First-principles data

Ta-Nb-W compound TaNb2W3 (Amm2) / hybrid DFT (HSE06) / theoretical band gap 0.00 eV
NaSr2LaSe4 (P2/m) / HISS / theoretical band gap 2.58 eV
B2NP (P-4m2) / DFT (r2SCAN) / theoretical band gap 0.70 eV
zinc-blende boron monophosphide (F-43m), -1% uniaxial strain along [110] / hybrid DFT (HSE06) / theoretical band gap 1.90 eV; vs measured: unstrained BP (F-43m): band gap 2.0 eV (300 K)
Nb-Ga-Bi compound Nb6GaBi (Pm-3) / DFT (r2SCAN) / theoretical band gap 0.00 eV
Sc-Ir-Ag compound Sc2IrAg (Fm-3m), on the lattice of Sc2IrCu / hybrid DFT (HSE06) / theoretical band gap 0.00 eV
BaSr3Li3AgAs4 (Cm) / RS-DDH+SOC / theoretical band gap 1.29 eV
KRbGeAs2 (Ima2) / DD-r²SCANH / theoretical band gap 2.03 eV
Nb-Pt compound Nb2Pt (I4/mcm), at 12 GPa / PBEsol+DMFT / theoretical band gap 0.00 eV; vs measured: Nb2Pt (P42/mnm) at ambient pressure: band gap 0 eV (a metal, no gap)
Ra4AsP3H4 (R3m) / DD-PBE0 / theoretical band gap 1.90 eV
Cr-Co compound CrCo3 (Pm-3m) / WC / theoretical band gap 0.00 eV
K-Sr-Bi compound KSrBi (F-43m) / hybrid DFT (HSE06) / theoretical band gap 1.29 eV